| compound | space group | system | functional | remark | result | expt. |
|---|---|---|---|---|---|---|
| tetragonal Au$_{5}$Pd | P4/mmm | - | HSE06 | - | computed band gap 0.0 eV | - |
| cubic Ca$_{6}$In$_{2}$O | Fm$\bar{3}$m | - | r2SCAN | - | energy of formation -1.0 eV/atom | - |
| Pb4SSe3 | C2/m | - | PBEsol | - | volume 28 Å³/atom | - |
| tetragonal Mg$_{2}$PbZn$_{2}$Te$_{5}$ | I$\bar{4}$m2 | fixed Mg$_{2}$CdZn$_{2}$Te$_{5}$ cell | MN15 | - | computed smallest direct gap 3.067 eV | - |
| PbFI | - | two-dimensional crystal | PET-OMAD-S (machine-learned potential) | - | mean in-plane Young's modulus of the sheet 40.58 N/m | - |
| alpha-ThSi2-type LaSi$_{2}$ | - | - | LAK | doubtful: it includes the strain energy of another functional's geometry | energy of formation -0.6 eV/atom | formation enthalpy = -44.4 kcal/mol (298 K) |
| monoclinic CaNbVO$_{6}$ | Cm | - | PBEsol | - | computed band gap 2.6 eV | - |
| monoclinic Na$_{2}$NiPbO$_{4}$ | P2/m | - | r2SCAN | - | largest spin moment on one atom 1.674 μB | - |
| monoclinic AlSBr | P2$_{1}$/m | - | HSE06+D3 | - | volume 28 Å³/atom | - |
| orthorhombic IrNi$_{4}$ | Immm | - | vdW-DF-C09 | - | density of states within about 0.2 eV of the Fermi level 1.764 states/eV per atom; spin polarisation near the Fermi level -28.95 %; largest spin moment on one atom 0.593 μB | - |
| orthorhombic ZnSiBiSb | I2$_{1}$2$_{1}$2$_{1}$ | - | PBEsol | - | shear modulus (Hill average) 25.17 GPa; Young's modulus (Hill average) 64.80 GPa; Poisson's ratio (Hill average) 0.287; longitudinal speed of sound in a polycrystal 3.701 km/s; transverse speed of sound in a polycrystal 2.022 km/s; elastic Debye temperature 219.5 K | - |
| Sr2AsCl | R-3m | - | LDA | without LO-TO splitting | top optical phonon 170 cm-1 | - |
| tetragonal Cd$_{2}$OSe | P4/nmm | - | WC | - | density of states within about 0.2 eV of the Fermi level 0.197 states/eV per atom | - |
| VAgCd2 | P4/mmm | - | LAK | - | energy of formation 0.2 eV/atom | - |
| Zr3TiSe8 | Cmmm | -1.5% uniaxial strain along [010] | PBEsol | - | volume 25 Å³/atom | - |
| V3Ru2 | P4/mmm | - | AM05 | - | density of states within about 0.2 eV of the Fermi level 1.121 states/eV per atom | - |
| VF4 | P21/c | no spin | r²SCAN+D3(BJ) | - | volume 12 Å³/atom | VF4 (P21/c): volume = 12.83 Å³/atom (diffraction) |
| trigonal TiWMn$_{4}$ | P$\bar{3}$m1 | - | SevenNet-0 (machine-learned potential) | - | bulk modulus 247 GPa | - |
| monoclinic NbVIr$_{10}$ | C2/m | - | r²SCAN+SOC | doubtful: it includes the strain energy of another functional's geometry | energy of formation -0.4 eV/atom | - |
| cubic MnPtRuSn | F$\bar{4}$3m | P = 4 GPa | r2SCAN | - | net moment 1.3 μB/atom | - |
| orthorhombic Zr$_{2}$TiGe$_{6}$ | C222 | - | HSEsol | - | computed band gap 0.0 eV | - |
| trigonal RbMgCrCl$_{6}$ | P312 | - | PBEsol | doubtful: two programs disagree under PBEsol | hole mass (harmonic mean over directions) 6.035 m_e | - |
| In4CuO7 | C2/m | - | PBEsol | - | lowest optical phonon at the zone centre (negative if imaginary) -123.5 cm⁻¹ | - |
| monoclinic La$_{2}$ScInO$_{6}$ | P2$_{1}$/c | P = 3 GPa | HSE06 | - | mean electron mass 0.56 m_e | - |
| orthorhombic BaAgLiSe$_{2}$ | Cmme | - | r2SCAN | doubtful | hole mass (harmonic mean over directions) 0.716 m_e | - |
| tetragonal CuCd$_{2}$GaS$_{4}$ | I$\bar{4}$2m | -1.5% [001] uniaxial strain, lateral dimensions fixed | r2SCAN | - | mean electron mass 0.15 m_e | - |
| monoclinic RbUO$_{3}$Cl | P2$_{1}$/m | - | SOGGA11-X | - | computed smallest direct gap 6.248 eV | - |
| cubic Ni$_{7}$Si | Fm$\bar{3}$m | under uniaxial strain of -1.2% in the [111] direction | r2SCAN | - | density of states within about 0.2 eV of the Fermi level 0.912 states/eV per atom; spin polarisation near the Fermi level -59.07 %; largest spin moment on one atom 0.776 μB | - |
| monoclinic NiAl$_{2}$ | C2/m | (100) in-plane biaxial strain of -1.5% | r2SCAN | - | longest distance from Ni to its first shell of neighbours 2.928 Å; strain normal to the (100) plane 1.070 % | - |
| hexagonal Cs$_{2}$NaP | P6$_{3}$/mmc | - | PBEsol | doubtful | lattice constant c 12.95 Å | - |
| Cd3Dy | I4/mmm | +2.4% uniaxial strain along [110] | SevenNet-l3i5 (machine-learned potential) | - | volume 23 Å³/atom | - |
| trigonal Mo$_{2}$Si | P$\bar{3}$1m | - | r2SCAN | - | lattice constant a 5.864 Å; lattice constant c 5.325 Å; density 6.912 g/cm³; mean distance to the nearest neighbour 2.409 Å; shortest distance from Si to its first shell of neighbours 2.468 Å; longest distance from Si to its first shell of neighbours 2.481 Å | - |